First-principles data

[DFT-LDA] Cu2GaBSe4 (I-4), (100) surface, 10.7 Å film: calculated minimum direct band gap = 0.411 eV
[DFT (PBEsol)] Ir3Pt intermetallic (#59), Au dopant on a Pt site, dopant: Au, 12.5%: electronic density of states near the Fermi level (within about 0.4 eV) = 1.085 states/eV per atom
[GLLB-SC] delta-gallium(II) selenide, 2D sheet, 3-layer stack: calculated minimum direct band gap = 2.297 eV [experiment: GaSe (P63mc): band gap 3.5 eV (film, 1 layer, 77 K, scanning tunnelling spectroscopy)]
[rev-vdW-DF2] Sc2Ge2SeS4 (P3m1): calculated density = 3.864 g/cm^3, average nearest-neighbour interatomic distance = 2.629 Å, unit-cell parameter a = 3.784 Å, c lattice constant = 15.33 Å, mean Se–neighbor distance (3 nearest neighbors) = 2.595 Å, mean S–neighbor distance (3 nearest neighbors) = 2.650 Å
[PET-OMat-S (machine-learned potential)] TaRu2Al intermetallic (#123), Zn dopant on an Al site, 1 of 8 replaced: energy of substitution = 1.0 eV
[DFT (PBEsol)] Ge2Si2TiW (100) (#5), 8.3 Å thick layer: electronic density of states near the Fermi level (within about 0.2 eV) = 0.558 states/eV per atom
[DFT (PBEsol)] Ni3Cu2 intermetallic (#139), (110)-oriented surface, 5.2 Å thick layer: electronic density of states near the Fermi level (within about 0.2 eV) = 1.492 states/eV per atom, spin polarization near EF = -73.66 %
[PET-OMat-S (machine-learned potential)] bridgmanite (magnesium metasilicate): V/N = 8 Å3/atom [experiment: volume 8.13 Å³/atom (diffraction)]
[vdW-DF-C09] FeNi intermetallic (#187), (11-20)-oriented surface, 6.3 Å thick layer: net magnetization = 1.8 μB per atom
[DFT (PBE)] ordered LiZnAs0.75P0.25 (#215): calculated density = 4.372 g/cm^3, average nearest-neighbour interatomic distance = 2.537 Å, unit-cell parameter a = 5.915 Å, mean P–neighbor distance (8 nearest neighbors) = 2.527 Å, mean As–neighbor distance (8 nearest neighbors) = 2.573 Å
[DFT (PBE)] CaF2Na2O (#123), neutral vacancy on the Na sublattice, 24-atom supercell: max. atomic spin moment ms = 0.264 μ_B
[rVV10] graphite (carbon) (#194), neutral interstitial H, 36-atom supercell (remark: doubtful: the moment doesn't fit the electron count, so bands are partly filled on this k-mesh): net spin magnetization integrated over the cell = 0.733 μ_B, max. atomic spin moment ms = 0.055 μ_B
[DFT (PBE)] ferroelectric LiTaO3 (R3c), Zr substituting for Ta, 1 in 8: unit-cell parameter a = 5.209 Å, c lattice constant = 14.02 Å, ⟨dNN⟩ (dopant site, 6-fold coordination) = 2.096 Å, change in cell volume per atom = 1.307 %
[rVV10] ordered GeS0.5Se0.5 (#11): V/N = 24 Å3/atom
[PBE0@PBE] C3GeSi2 (#156), neutral vacancy on the C sublattice (next to 1 Ge and 3 Si), 24-atom supercell: calculated E_LUMO − E_HOMO = 0.879 eV
[DFT (PBEsol)] hexagonal WC (P-6m2), neutral B interstitial, under -1.5% of biaxial strain in the (0001) plane, 36-atom cell, from the pure elements: formation energy E_f = 1.5 eV